Simulation summary

As₅GaIn₇Sb₃ (#160)
functional: HSE06
calculated band gap: 0.00 eV

TiSnPt2S8 (C2/m), +0.8% uniaxial strain along [001]
functional: GFN1-xTB (tight binding)
calculated band gap: 0.52 eV

titanium ditelluride (TiTe₂) (#194)
functional: HSE06+D3(BJ)
calculated band gap: 0.00 eV
expt.: TiTe2 (P-3m1): band gap 0 eV (metallic, no gap)

zinc tungstate (ZnWO₄) (#13)
functional: HSE06
calculated band gap: 4.46 eV

A15 Mo₃Pt, under 5 GPa pressure
functional: HSE12s
calculated band gap: 0.00 eV
expt.: Mo3Pt (A15, Pm-3n) at ambient pressure: band gap 0 eV (a metal, no gap)

InS (P41212)
functional: r2SCAN+D3(BJ)
calculated band gap: 2.41 eV
expt.: InS (Pnnm): band gap 1.9 eV (single crystal, 300 K, optical measurements)

zircon lutetium orthovanadate
functional: PBEsol
calculated band gap: 2.88 eV
expt.: band gap 3.8 eV (single crystal)

Cu₂GaMnSe₄ (#121)
functional: HSE06
calculated band gap: 0.00 eV